First-principles data

Q: What does DFT (PBE) give for monoclinic Nb6C5 [C2/m]?
A: The density of states within about 0.4 eV of the Fermi energy is 0.339 states/eV per atom.

Q: What does DFT (PBEsol) give for Cd2Mg2S3Te [Pm] (remark: doubtful)?
A: The mean electronic dielectric constant ε∞ is 5.602 and the static refractive index n(0) averaged over directions is 2.367.

Q: What does r2SCAN+D3(BJ) give for selenium replacing tellurium (SeTe) in C2As2Te [P-3m1] (1 in 7) (remark: doubtful)?
A: The ΔE_sub is -0.3 eV.

Q: What does DFT (PBEsol) give for boron replacing silicon (BSi) in SiC (carborundum) [I-4m2] (under +1% of biaxial strain in the (001) plane, 12.5% B)?
A: The calculated width of the largest electronic gap close to EF is 0.854 eV and the calculated energy gap between occupied and unoccupied states is 0.000 eV.
In experiments on undoped SiC (phase not stated), the band gap is 3.0 eV (indirect, at low temperature).

Q: What does r2SCAN+rVV10 give for antimony replacing germanium (SbGe) in WMoGeSi3 [P4mm] (1 in 4) (remark: doubtful: it includes the strain energy of another functional's geometry)?
A: The ΔE_sub is 1.6 eV.

Task: estimate the MACE-MPA-0 (machine-learned potential) result for Si substituting for Al in BAlN2 [P-4m2] (under -1% of biaxial strain in the (001) plane (on the ordered crystal's own axes), 1 in 8).
Answer: ΔE_sub 0.4 eV

Q: What does DFT (PBEsol) give for niobium replacing titanium (NbTi) (site 1 of 2) in Ti3CN2 [C2/m] (1 in 15)?
A: The density of states within about 0.4 eV of the Fermi energy is 0.346 states/eV per atom.

Q: What does r2SCAN meta-GGA give for a neutral tungsten-site vacancy (VW) (8-fold site) in W5Ge3 [P63/mcm] (32-atom cell, Ge-rich)?
A: The ΔEf is -1.2 eV.

Q: What does DFT (PBE) give for the (110) surface plane of Nb (niobium metal) [Im-3m] (14.0 Å film)?
A: The electron work function is 4.5 eV.
Experiment gives it a work function of 4.63 eV ((110) face).

Task: estimate the optB88-vdW result for an atomically thin sheet of TaTe2 (tantalum(IV) telluride) [P63/mmc] (4 layers) (remark: doubtful).
Answer: electron work function 4.5 eV

Task: estimate the PW91 result for a neutral Ti-on-Hf antisite in Ti3HfCN3 [R3m] (32-atom cell).
Answer: density of states within about 0.4 eV of the Fermi energy 0.376 states/eV per atom

Q: What does MACE-MPA-0 (machine-learned potential) give for HfTa2C3 [P-3m1]?
A: The C44 is 246.6 GPa, the ν (Hill average) is 0.235, the longitudinal wave velocity of the polycrystalline aggregate is 6.886 km s⁻¹, the isotropic aggregate VS is 4.054 km s⁻¹ and the Debye temperature from elastic wave velocities is 592.1 K.

Task: estimate the PBE+D3(BJ) result for an atomically thin sheet of ordered InSe0.5S0.5 [P-3m1] (2 layers).
Answer: electron affinity χ 4.5 eV

Task: estimate the r2SCAN meta-GGA result for antimony replacing sulfur (SbS) in Cd3SSe2 [P-3m1] (1 in 4).
Answer: length of lattice vector a 4.005 Å, c-axis lattice parameter 9.848 Å, mean dopant–neighbour distance over the 6 closest atoms 2.887 Å and lattice volume change on a per-atom basis 3.089 %

Task: estimate the DFT-LDA result for the LiZn3(0001) surface [P63/mmc] (8.7 Å film).
Answer: density of states within about 0.2 eV of the Fermi energy 0.327 states/eV per atom

Task: estimate the DFT (PBEsol) result for scandium replacing yttrium (ScY) in AlB2-type yttrium diboride (1 in 8).
Answer: density of states within about 0.4 eV of the Fermi energy 0.337 states/eV per atom

Task: estimate the r2SCAN meta-GGA result for PdSe [P63/mmc].
Answer: density of states within about 0.4 eV of the Fermi energy 0.532 states/eV per atom

Task: estimate the GW (G0W0 from PBE) result for vacancy-ordered double perovskite rubidium hexachlorostannate(IV).
Answer: calculated band gap 5.1 eV
As measured, Rb2SnCl6 (Fm-3m) has an optical gap of 4.42 eV (powder, diffuse reflectance).

Q: What does r2SCAN meta-GGA give for Mg3ZnO4 [Pm-3m]?
A: The E_form is -2.6 eV per atom.

Q: What does DFT (PBE) give for the FeCoB(110) surface [Fmmm] (7.1 Å film)?
A: The magnetic moment is 1.1 μB per atom.

Q: What does DFT (PBEsol) give for the (001) surface plane of GeO2 (germanium oxide) [I41/amd] (6.8 Å film)?
A: The surface energy σ is 1.9 J/m2.

Task: estimate the DFT (PBE) result for RuCo2NiSi8 [P2/m].
Answer: density of states within about 0.4 eV of the Fermi energy 0.360 states/eV per atom

Task: estimate the r2SCAN+D3(BJ) result for a sheet of orthorhombic SiP2 [Pbam] (1 layer).
Answer: hole effective mass mh* harmonically averaged over directions 1.765 m_e

Task: estimate the r2SCAN meta-GGA result for Ta2NbC3 [C2/m].
Answer: density of states within about 0.4 eV of the Fermi energy 0.301 states/eV per atom